First-principles data

We ran r²SCAN on an Y atom occupying a Sr lattice site (YSr) in SrPtPd2As (C2/m) (1-in-6 replacement) and found that its substitutional energy is -0.67 eV. When a sheet of PbSnSSe (Pm) (2-layer slab) is calculated with HISS (remark: doubtful), the E_vac − E_CBM is 5.07 eV. We ran PBEsol+U on Ba2Lu2CuAgS6 (Amm2) and found that its electron band mass is 0.57 m0. We ran r²SCAN on strontium titanium oxide (R3m) and found that its elastic stiffness coefficient c44 is 54.11 GPa, its Poisson's ratio (Hill) is 0.289, its polycrystalline longitudinal elastic wave velocity v_l is 7.061 km s⁻¹, its polycrystalline shear wave velocity is 3.847 km s⁻¹ and its Debye temperature Θ_D from the average sound velocity is 558.5 K. Measurements on SrTiO3 (Pm-3m) find a Poisson's ratio of 0.23 and a Debye temperature of 490 K. Measurements on SrTiO3 (perovskite, Pm-3m) find a longitudinal speed of sound of 8.03 km/s (isotropic aggregate). Measurements on SrTiO3 (perovskite, cubic, Pm-3m) find a transverse speed of sound of 4.778 km/s (298 K, Hill average of single-crystal constants, ultrasonic pulse). We ran PBEsol on the (100) surface of Si2C (I-4m2) (9.7 Å film) and found that its DOS near E_F (about ±0.2 eV) is 0.147 states/eV per atom. When the (001) face of AuBiO2 (P2_1/m) (film thickness 11.8 Å) is calculated with HISS, the E_vac − E_CBM is 2.92 eV. When Zr2AlN (R-3m) is calculated with r²SCAN, the DOS near E_F (about ±0.4 eV) is 0.375 states/eV per atom. When the (001) surface of Y2Ge3 (Immm) (4.2 Å film) is calculated with PBEsol, the vacuum work function is 2.60 eV. When the (100) face of IrBiS (Pca2_1) (film thickness 6.1 Å) is calculated with PBEsol, the vacuum work function is 4.46 eV. We ran HSE06 on a Hg atom occupying a Zn lattice site (HgZn) in ZrCuSiAs-type LaZnAsO (1-in-8 replacement) and found that its calculated max. energy gap near E_F is 1.236 eV and its calculated E_gap (HOMO-LUMO) is 1.236 eV. As measured, undoped LaZnAsO (tetragonal ZrCuSiAs-type, P4/nmm) has a band gap of 1.5 eV (quoted from earlier work). We ran r²SCAN on the (110) face of Sc3Se2S2 (C2/m) (film thickness 7.0 Å) and found that its mean NN distance is 2.523 Å, its film thickness (nucleus to nucleus) is 6.172 Å and its minimum nearest-neighbour distance is 2.475 Å. We ran r²SCAN on the (100) face of Sc3Pd7 (C2/m) (film thickness 21.1 Å) and found that its surface energy is 1.52 J m-2. We ran PBEsol+DMFT on a neutral He interstitial (He_i) in RuCoPbO6 (P312) (27-atom simulation cell) and found that its largest long-lived d-shell local moment in the paramagnetic state is 1.094 μB and its max. d-shell μ_inst is 1.944 μB. We ran HSE06 on the (0001) face of Co3Ga2Al2 (R-3m) (film thickness 12.8 Å) (remark: doubtful: it includes the strain energy of another functional's geometry) and found that its surface energy is 1.56 J m-2. When MnCoAlB2 (Amm2) is calculated with SevenNet-l3i5 (machine-learned potential), the lowest zone-center optical phonon frequency (negative if imaginary) is 179.2 1/cm. When the (100) face of KNaMoO2F4 (P4/nmm) (film thickness 12.0 Å) is calculated with LDA (remark: doubtful: it includes the strain energy of another functional's geometry), the surface energy is 0.14 J m-2.